Computed values

Calculations on the (001) surface of BiAlTe3 in #11 (21.4 Å thick) with HLE17 yield an ionization potential of 5.2 eV.

Calculations on B-site C in MnB (manganese monoboride) in #63 (8.33% C doping) with HSEsol yield a density of states within about 0.4 eV of the Fermi level of 0.260 states/eV per atom, a spin polarisation near the Fermi level of -23.02 %, a net spin moment of the cell of 33.78 μB and a largest spin moment on one atom of 3.078 μB.

Calculations on the (11-20) surface of SrBi2O6 in #162 (5.6 Å thick) with r²SCAN yield an electron affinity of 6.1 eV.

Calculations on a neutral Ga-on-Al antisite (site 3 of 3) in InGa2Al3Sb6 in #6 (vs. pure elements, 48 atoms/cell) with GGA-PBEsol yield a formation energy of 0.0 eV.

With optB86b-vdW, we obtain for Si-site Rh in C40 tungsten disilicide (1 out of 18) (remark: doubtful: it includes the strain energy of another functional's geometry) a substitution energy of 0.1 eV.

With HSE, we obtain for a nanosheet of CrPS3Te an ionization potential of 6.6 eV.

Calculations on Hf2TaGe2 in #127 with GAM (remark: doubtful: it includes the strain energy of another functional's geometry) yield a formation energy of -0.6 eV per atom.

Calculations on Ir4CoRu4 in #44 with vdW-DF2 yield a computed band gap of 0.0 eV.

Calculations on the (010) surface of Zr6FeCo5 in #65 (6.7 Å thick) with HISS yield a computed band gap of 0.0 eV.

Calculations on the (001) surface of In4Bi in #12 (5.5 Å thick) with r²SCAN (remark: doubtful) yield a density of states within about 0.2 eV of the Fermi level of 0.357 states/eV per atom.

Calculations on a neutral W-on-Nb antisite in NbW2 in #164 (36-atom simulation cell) with r²SCAN yield a mean outward shift of the defect site's first shell of neighbours of -0.016 Å and a largest shift of a host atom of 0.025 Å.

Calculations on Ta-site Rh (14-fold site) in Ta2Se in #129 (1 out of 16) with r2SCAN+D3(BJ) yield a density of states within about 0.4 eV of the Fermi level of 0.563 states/eV per atom.

Calculations on the (11-20) surface of RbLaSe2 in R-3m (13.2 Å film) with GGA-PBEsol yield a computed band gap of 2.0 eV.

With GGA-PBEsol, we obtain for a neutral Te vacancy (site 2 of 3) in Sr2GeTe4 in Ama2 (28-atom cell) a computed widest gap near the Fermi level of 0.369 eV and a computed gap between filled and empty levels of 0.369 eV.

With MACE-MPA-0 (machine-learned potential), we obtain for ScZrBi in #129 (remark: without LO-TO splitting) a highest zone-center phonon frequency of 200 cm⁻¹.

Calculations on the (010) surface of NbO2 (niobium dioxide) in #2 (8.6 Å thick) with vdW-DF2 yield a work function of 5.0 eV.

Calculations on the (101) surface of Sc2PdCu2 in #127 (12.3 Å thick) with HSE yield a computed band gap of 0.0 eV.

Calculations on In-site Hg (next to 2 N) in In5NAs4 in #44 (1 out of 15) with r²SCAN yield a lattice constant a of 4.241 Å, a lattice constant b of 20.90 Å, a lattice constant c of 5.817 Å, a mean distance from the doped site to its 2 nearest neighbours of 2.413 Å and a change in volume per atom of 1.612 %.

Calculations on YZrSb in #139 with GGA-PBEsol yield a density of states within about 0.4 eV of the Fermi level of 0.884 states/eV per atom.

Calculations on Co substituting for Cr in CrPt2Pd in P4/mmm (1 in 8) with r²SCAN yield a substitution energy of 0.8 eV.

Calculations on Si-site Al in NpNi2Si2 in #139 (1 out of 16) with SevenNet-0 (machine-learned potential) yield a substitution energy of 0.4 eV.

Calculations on the (100) surface of La2Al2Ge in #63 (4.1 Å thick) with rMS-RPBEl (remark: doubtful: the cells may differ in a second way, such as a distortion that only some of them made, so their differences needn't come from the stated change) yield a density of states within about 0.2 eV of the Fermi level of 0.776 states/eV per atom.

With r²SCAN, we obtain for Ba-site Y (14-fold site) in Ba5Ga5Sn in #187 (1 out of 15) a substitution energy of 0.3 eV.

Calculations on a neutral Cu interstitial in Ge3P4 in #215 (28-atom simulation cell, Ge-rich chemical potentials) with r²SCAN (remark: doubtful) yield a formation energy of -0.7 eV.

Calculations on CaYAgS3 in #11 with r2SCAN+SOC yield a hole mass (harmonic mean over directions) of 0.583 m_e.

With r2SCAN+rVV10, we obtain for a sheet of RuI3 in R-3 (1 layer) a cleavage energy of 0.3 J/m².

Calculations on the (110) surface of NaRaIrH6 in #216 (11.2 Å thick) with HISS+SOC yield a computed band gap of 4.3 eV.

With GGA-PBEsol, we obtain for Ga substituting for B in CuBSSe in I212121 (1 in 10) a substitution energy of -0.6 eV.

With SOGGA, we obtain for S-site As (site 1 of 3) in PtTa2S6 in #12 (1 out of 18) a density of states within about 0.4 eV of the Fermi level of 0.182 states/eV per atom.

Calculations on Sn-site Bi in Pb2Sn2Se3Te in #47 (1 out of 8) with optPBE-vdW (remark: doubtful: it includes the strain energy of another functional's geometry) yield a substitution energy of 0.6 eV.

With r²SCAN, we obtain for Zn-site Pt in wurtzite zinc oxide in #186 (1 out of 18) a lattice constant a of 3.224 Å, a lattice constant c of 5.305 Å, a mean distance from the doped site to its 4 nearest neighbours of 2.170 Å and a change in volume per atom of 1.088 %.

With GGA-PBEsol, we obtain for the (100) surface of AgF2 (silver(II) fluoride) in #140 (8.3 Å thick) a computed smallest direct gap of 0.222 eV. In experiments on bulk AgF2 (alpha-AgF2, Pbca), the band gap is 2.2 eV (ceramic, spectroscopic ellipsometry).